Computed values

Compound, Symmetry, Case, Theory, Remark, Result, observed
Sb2SeTe2, "P-1, triclinic", "two-dimensional structure, 1 layer thick", DFT-LDA, -, electron affinity 4.73 eV, -
indium aluminum arsenide InAl2As3, "P1, triclinic", "P substituting for As (site 6 of 6), 1-in-12 replacement", r2SCAN meta-GGA, -, substitution energy -0.12 eV, -
PtAuAg2, P-6m2, -, GGA-PBEsol, -, elastic constant C13 115.0 GPa; elastic constant C33 245.5 GPa; elastic constant C44 28.89 GPa; Poisson's ratio (Hill average) 0.375; longitudinal speed of sound in a polycrystal 3.857 km/s; transverse speed of sound in a polycrystal 1.725 km/s, -
Nb-Cu-Rh compound Nb8CuRh7, "I4/mmm, tetragonal", middle dopant–dopant configuration, HSE06 hybrid DFT, doubtful: it includes the strain energy of another functional's geometry, interaction energy of the pair (negative for attraction) 0.065 eV, -
Sr-Ni-In compound SrNiIn4, "Cmcm, orthorhombic", "(110) slab, 8.6 Å thick film", HSE06 hybrid DFT, -, density of states within about 0.2 eV of the Fermi level 0.493 states/eV per atom, -
2H-CdI2, -, -, r²SCAN+rVV10, -, volume 36.0 Å³ per atom, CdI2 (P3m1): volume 35.47 Å³/atom (diffraction)
Rh-Pt-Al compound Rh2PtAl, "I-4m2, tetragonal", "Pb substituting for Al, 1-in-8 replacement", GGA-PBEsol, -, density of states within about 0.4 eV of the Fermi level 1.007 states/eV per atom, -
strontium bismuth arsenide Sr5BiAs2, "I4/mcm, tetragonal", "neutral Sr-site vacancy (3-fold site), simulation box of 32 atoms", HISS, -, density of states within about 0.4 eV of the Fermi level 0.218 states/eV per atom, -
Ti8C4NO3, "R-3m, rhombohedral", -, HSE06 hybrid DFT, -, density of states within about 0.4 eV of the Fermi level 0.303 states/eV per atom, -
Mg2SnSiP4, "I-4, tetragonal", -, GGA-PBEsol, -, bulk modulus 67 GPa, -
KNaPH, "P3m1, trigonal", -, DD-RSH-CAM, -, theoretical band gap 2.35 eV, -
tantalum zinc nitride Ta3Zn2N, "P4_132, cubic", -, OFR2, -, theoretical gap between filled and empty levels 0.000 eV, -
In3Al2N2P3, Imm2, "(100) surface, 3.8 Å film", HSE06 hybrid DFT, -, ionization potential 5.51 eV, -
Nb3WAl2C2, P3m1, "neutral W interstitial, 32-atom cell", GGA-PBEsol, -, density of states within about 0.4 eV of the Fermi level 0.415 states/eV per atom, -
tantalum ruthenium carbide Ta16Ru2C9, "R3m, rhombohedral", distant dopant pair, HSE06 hybrid DFT, -, density of states within about 0.4 eV of the Fermi level 0.330 states/eV per atom, -
vanadium tin oxide VSnO2, "R-3m, rhombohedral", "(11-20) slab, 6.1 Å thick film", HSE06 hybrid DFT, -, density of states within about 0.2 eV of the Fermi level 0.129 states/eV per atom; largest spin moment on one atom 2.146 μB, -
Mo-Al compound MoAl4, "I4/m, tetragonal", "(001) slab, 10.5 Å thick film", GGA-PBEsol, -, work function 4.45 eV, -
barium iridium oxide Ba4Ir2O9, "P-3m1, trigonal", -, DFT-LDA, -, density of states within about 0.4 eV of the Fermi level 0.560 states/eV per atom; spin polarisation near the Fermi level -6.27 %; largest spin moment on one atom 0.859 μB, -
calcium indium silicide Ca5InSi2, "Fmmm, orthorhombic", "neutral Ca-on-In antisite, 32-atom simulation cell, with respect to the elemental phases", r²SCAN+SOC, doubtful: it includes the strain energy of another functional's geometry, formation energy 2.53 eV, -
Pd-Ni-Au compound Pd2NiAu, "P4/mmm, tetragonal", "(110) slab, 7.9 Å thick film", GAM, -, net magnetic moment 0.35 μB per atom, -
La2Ni3IrSn4, P-4m2, "neutral La vacancy, 30-atom cell, from the pure elements", r²SCAN+rVV10+SOC, doubtful: it includes the strain energy of another functional's geometry, formation energy 4.67 eV, -
Mg-Sc-Hf compound Mg3Sc4Hf, "P4/mmm, tetragonal", "(110) slab, 11.4 Å thick film", r2SCAN meta-GGA, -, surface energy 1.24 J/m², -
V-Ir compound VIr3, "P6_3/mmc, hexagonal", "(0001) slab, 6.5 Å thick film", r2SCAN meta-GGA, -, work function 5.40 eV, -
Ti-Ni-Zn compound TiNi3Zn2, "P-3m1, trigonal", "(10-10) slab, 10.6 Å thick film", r2SCAN meta-GGA, -, mean distance to the nearest neighbour 2.404 Å; distance between the film's outermost nuclei 9.344 Å; shortest distance between two atoms 2.255 Å, -